CaAuAg in Imm2 / LDA (VWN) / density of states within about 0.2 eV of the Fermi level 0.346 states/eV per atom
Ag$_2$Au in Cmcm / r²SCAN / density of states within about 0.2 eV of the Fermi level 0.269 states/eV per atom / Drude plasma energy (mean over directions) 8.040 eV / resistivity times mean free path, ρλ (mean over directions) 9.833 10⁻¹⁶ Ω m²
WTi$_5$C$_4$Si$_2$ in P3m1 / r²SCAN / resistivity from phonons at 300 K (in the basal plane) 23.11 μΩ cm / resistivity from phonons at 300 K (along c) 39.78 μΩ cm / electron-phonon coupling constant λ 0.365 / electrons' mean free path at 300 K 7.575 nm
Cd$_2$Y$_6$Ga$_3$Si in I4mm / r²SCAN / lowest optical phonon at the zone centre (negative if imaginary) 57.50 cm⁻¹
CrGe$_2$ in P6$_2$22 / r²SCAN / lowest optical phonon at the zone centre (negative if imaginary) 118.8 cm⁻¹
Ba$_2$SrCaS$_4$ in P2/m / PBEsol / hole mass (harmonic mean over directions) 0.548 m_e / shear modulus (Hill average) 30.05 GPa / Young's modulus (Hill average) 75.32 GPa / Poisson's ratio (Hill average) 0.253 / longitudinal speed of sound in a polycrystal 4.806 km/s
HfZrPt$_2$Ga$_4$ in Amm2, under 4 GPa / PBEsol / volume 16.0 Å³/atom
NaF2H in P63/mmc / HISS / calculated smallest direct gap 10.36 eV
Rh$_2$InSn in P4/mmm / r²SCAN / resistivity from phonons at 300 K (in the basal plane) 28.65 μΩ cm / resistivity from phonons at 300 K (along c) 15.56 μΩ cm / electron-phonon coupling constant λ 0.676 / electrons' mean free path at 300 K 6.536 nm
α-elemental nitrogen in Pa$\bar{3}$, under 3 GPa / DD-RSH-CAM / calculated smallest direct gap 14.07 eV [experiment: N2 (Pa-3): optical gap 8.5 eV (film, 6 K, VUV absorption)]
B$_4$PAsSb$_2$ in Pmm2 / mTASK / hole mass (harmonic mean over directions) 0.194 m_e
Mo$_2$W$_5$ in R$\bar{3}$m / OFR2 / density of states within about 0.2 eV of the Fermi level 0.479 states/eV per atom